First-principles data

| crystal | space group | theory | remark | ratio of bulk to shear moduli (K/G) | v_l [km s⁻¹] | shear-wave speed c_s [km s⁻¹] | average sound speed v_avg [km s⁻¹] | θ_D [K] | lower limit of lattice thermal conductivity [W m-1 K-1] | lab value |
|---|---|---|---|---|---|---|---|---|---|---|
| Y3Pd4Zn4 | Immm | r²SCAN | metallic, and in good metals electrons carry most of the heat | 4.90 | 4.12 | 1.65 | 1.87 | 209 | 0.58 | - |
| BaAg(SO4)2 | C2/m | r²SCAN | - | 2.70 | 4.05 | 2.02 | 2.26 | 272 | 0.74 | - |
| BiGa2RuO8 | Cmmm | r²SCAN | - | 2.21 | 6.69 | 3.55 | 3.97 | 531 | 1.6 | - |
| Ta6IrSb | Pm-3 | r²SCAN | metallic, and in good metals electrons carry most of the heat | 2.27 | 4.65 | 2.45 | 2.74 | 313 | 0.78 | - |
| Ba2PtSn6 | P-3m1 | r²SCAN | metallic, and in good metals electrons carry most of the heat | 1.54 | 2.88 | 1.70 | 1.88 | 182 | 0.37 | - |
| AgNbF6 | R-3 | r²SCAN | - | 2.11 | 2.12 | 1.14 | 1.28 | 151 | 0.39 | - |
| C11H11NO2 | P21 | r²SCAN+rVV10 | - | 1.97 | 3.92 | 2.16 | 2.40 | 347 | 1.1 | - |
| Pt2As | P63/mmc | r²SCAN | metallic, and in good metals electrons carry most of the heat | 3.44 | 4.16 | 1.90 | 2.15 | 248 | 0.67 | - |
| ilmenite-type NiMnO3 | R-3 | r²SCAN+U | - | 1.90 | 7.87 | 4.38 | 4.87 | 686 | 2.1 | - |
| Ba2Pd4Ga3Si | P-4m2 | r²SCAN | metallic, and in good metals electrons carry most of the heat | 4.19 | 3.51 | 1.49 | 1.69 | 182 | 0.48 | - |
| Ni7Si | Fm-3m | r²SCAN | metallic, and in good metals electrons carry most of the heat | 2.14 | 6.47 | 3.47 | 3.88 | 527 | 1.6 | - |
| CaAgScTe3 | P21/m | r²SCAN+rVV10 | - | 2.32 | 3.48 | 1.82 | 2.04 | 201 | 0.43 | - |
| FeIr2 | I4/mmm | r²SCAN | metallic, and in good metals electrons carry most of the heat | 1.78 | 5.20 | 2.95 | 3.28 | 409 | 1.1 | - |
| SrLa3Se4 | Cmmm | r²SCAN+rVV10 | metallic, and in good metals electrons carry most of the heat | 1.85 | 4.42 | 2.48 | 2.76 | 269 | 0.56 | - |
| BaMnSe2 | P21/c | r²SCAN+rVV10 | - | 2.68 | 3.41 | 1.70 | 1.91 | 181 | 0.38 | - |
| Sc2MgSnC | P4/mmm | r²SCAN | metallic, and in good metals electrons carry most of the heat | 1.17 | 6.83 | 4.31 | 4.75 | 538 | 1.2 | - |
| 1212-type TlSr2CaCu2O7 | - | r²SCAN | metallic, and in good metals electrons carry most of the heat | 1.94 | 5.77 | 3.19 | 3.56 | 450 | 1.2 | - |
| Mo4Fe2C | Fd-3m | r²SCAN | metallic, and in good metals electrons carry most of the heat | 2.14 | 6.75 | 3.62 | 4.04 | 512 | 1.4 | - |
| YSbO2S | P21/m | r²SCAN | - | 2.25 | 4.96 | 2.62 | 2.93 | 333 | 0.83 | - |
| Co2Mn3Cr(PO4)6 | P1 | r²SCAN+U | - | 2.86 | 7.80 | 3.81 | 4.28 | 562 | 1.7 | - |
| AlN | R3m | r²SCAN | - | 1.58 | 10.9 | 6.38 | 7.07 | 964 | 2.8 | AlN (P63mc): longitudinal speed of sound = 11.27 km/s, transverse speed of sound = 6280 m/s, or 6.28 km/s (ceramic), mean speed of sound = 7.092 km/s (single crystal, average of measured single-crystal elastic constants); AlN (wurtzite, P63mc): Debye temperature = 950 K (0 K, calorimetric) |
| hexagonal ReB2 | P63/mmc | r²SCAN | metallic, and in good metals electrons carry most of the heat | 1.22 | 7.66 | 4.79 | 5.28 | 754 | 2.2 | mean speed of sound = 5.164 km/s (hexagonal ReB2 type, 295 K, resonant ultrasound spectroscopy), Debye temperature = 738 K (polycrystal, 300 K, from elastic constants, resonant ultrasound spectroscopy) |
| MnNi2Zn | Fm-3m | r²SCAN | metallic, and in good metals electrons carry most of the heat | 2.06 | 5.68 | 3.09 | 3.44 | 449 | 1.3 | - |
| NbV2 | P63/mmc | r²SCAN | metallic, and in good metals electrons carry most of the heat | 4.38 | 5.98 | 2.50 | 2.83 | 341 | 1.0 | - |